Computed values

| crystal | symmetry | system | theory | remark | result | measured |
|---|---|---|---|---|---|---|
| BaGd₂Th₂O₈ | R3̄m, rhombohedral | - | r2SCAN | - | ΔHf -3.75 eV atom⁻¹ | - |
| Na₄WO₅ | P1̄, triclinic | - | PBE | - | ΔHf -1.97 eV atom⁻¹ | - |
| chromium(III) oxychloride | Pmmn, orthorhombic | - | r2SCAN+rVV10 | - | modulus of elasticity in shear 35.7 GPa; Young modulus 86.6 GPa | - |
| Rb₃FeO₂ | P4₂/mnm, tetragonal | - | HSE06 | - | HSE06 band gap 2.35 eV | - |
| K₂CrH₂O | Immm, orthorhombic | - | r2SCAN | - | average volume per atom 16.8 Å³/atom | - |
| NaCa₂ | R3̄m, rhombohedral | - | PBE+D3 | - | average volume per atom 38.8 Å³/atom | - |
| Li2MgGeO4 | P2/c | - | r2SCAN | - | volumetric mass density 4.15 g/cm^3; energy above the convex hull of competing phases 30 meV per atom; cohesive energy per atom 4.84 eV atom⁻¹ | - |
| MoCrB₈ | P2/m, monoclinic | - | r2SCAN | - | incompressibility 259 GPa | - |
| NiMnO₂ | R3̄m, rhombohedral | transition: Néel | r2SCAN+U fit to orders, Monte Carlo | - | antiferromagnetic ordering temperature T_N by total-energy mapping 279 K | - |
| Sc₅Rh₃S₁₂ | P1̄, triclinic | - | r2SCAN | - | volumetric mass density 3.85 g/cm^3; energy above the convex hull of competing phases 32 meV per atom; cohesive energy per atom 5.17 eV atom⁻¹ | - |
| KSrOsTcO₆ | F4̄3m, cubic | - | r2SCAN | - | average volume per atom 12.1 Å³/atom | - |
| CsZnAsSe4 | I-4 | - | r2SCAN | - | ΔHf -0.58 eV atom⁻¹ | - |
| RbK₂Au₃Bi₂ | R3̄m, rhombohedral | - | r2SCAN+rVV10 | - | theoretical minimum vertical gap between the valence and conduction bands 1.03 eV | - |
| HfOsPtSi | C2/m, monoclinic | - | r2SCAN | - | net magnetization 0.00 Bohr magnetons per atom | - |
| LiBiO₂ | Cc, monoclinic | - | r2SCAN+rVV10 | - | average volume per atom 14.3 Å³/atom | LiBiO2 (Ibam): volume = 14.51 Å³/atom (diffraction) |
| LiAu₂As | Cmme, orthorhombic | - | r2SCAN | - | net magnetization 0.00 Bohr magnetons per atom | - |
| Th2TaReN6 | P21/c | - | r2SCAN | - | volumetric mass density 12.04 g/cm^3; energy above the convex hull of competing phases 11 meV per atom; cohesive energy per atom 6.97 eV atom⁻¹; density of states at the Fermi energy 0.33 per eV per atom | - |
| tetragonal iron selenide | - | - | r2SCAN+rVV10 | - | average volume per atom 21.0 Å³/atom | volume = 19.66 Å³/atom (295 K, diffraction) |
| WMo₅BC₃ | Amm2, orthorhombic | - | r2SCAN | - | modulus of elasticity in shear 130 GPa; Young modulus 344 GPa | - |
| CaY₂Se₄ | P2/m, monoclinic | - | HSEsol | - | theoretical minimum vertical gap between the valence and conduction bands 1.85 eV; volumetric mass density 4.59 g/cm^3; energy above the convex hull of competing phases 14 meV per atom | CaY2Se4 (Yb3Se4 type): density = 4.47 g/cm³ (X-ray) |
| copper indium sulfide | Pna2₁, orthorhombic | - | r2SCAN+rVV10 | - | net magnetization 0.00 Bohr magnetons per atom | - |
| Pb₂MgBr₂F₄ | P4mm, tetragonal | - | HSE06 | - | theoretical bandgap 4.20 eV | - |
| zirconium monobromide | C2/m, monoclinic | - | PBE | - | volumetric mass density 5.59 g/cm^3; energy above the convex hull of competing phases 200 meV per atom; cohesive energy per atom 4.60 eV atom⁻¹; density of states at the Fermi energy 0.54 per eV per atom | - |
| ScCo | Pm3̄m, cubic | - | r2SCAN | - | max. atomic moment 1.18 μB; magnetization 0.00 T; absolute value of the spin polarization at EF 0.0 % | - |
| germanium nitride | C2/m, monoclinic | - | HSE06 | - | theoretical minimum vertical gap between the valence and conduction bands 2.90 eV | - |
| RbLa₃O₅ | R3m, rhombohedral | - | r2SCAN | - | volumetric mass density 5.86 g/cm^3; energy above the convex hull of competing phases 49 meV per atom; cohesive energy per atom 6.23 eV atom⁻¹ | - |
| rubidium dititanate | C2/m, monoclinic | - | r2SCAN+rVV10 | - | incompressibility 70 GPa | - |
| lithium carbonate | C222₁, orthorhombic | - | PBE0 | - | theoretical bandgap 8.24 eV | Li2CO3 (C2/c): optical gap = 7.5 eV (roughly, between 7.1 and 7.6 eV by the onset's assumed shape, at 295 K, by reflection electron energy loss spectroscopy) |
| IrVO₄ | P2₁, monoclinic | gap: HSE06, wavelength: 589, thickness: 500 | r2SCAN+rVV10 with independent particles and HSE06's gap, where absorption reaches 1 per μm | by direct transitions alone, 0.07 eV above the indirect gap | absorption onset (α = 1 μm⁻¹) 1.34 eV | - |
| K₂NaAuTe₂ | Ibam, orthorhombic | - | PBE | - | average volume per atom 39.4 Å³/atom | - |
| VMoO5 | P4/n | - | HSE06+D3 | - | max. atomic moment 0.66 μB; magnetization 0.00 T; energy by which FM order is favored over the best competing order -10 meV per magnetic atom | ordered moment = 0.41 μB (for V, 2 K, neutron powder diffraction) |
| LiRuF₆ | R3̄, rhombohedral | - | PBE | - | average volume per atom 14.3 Å³/atom | - |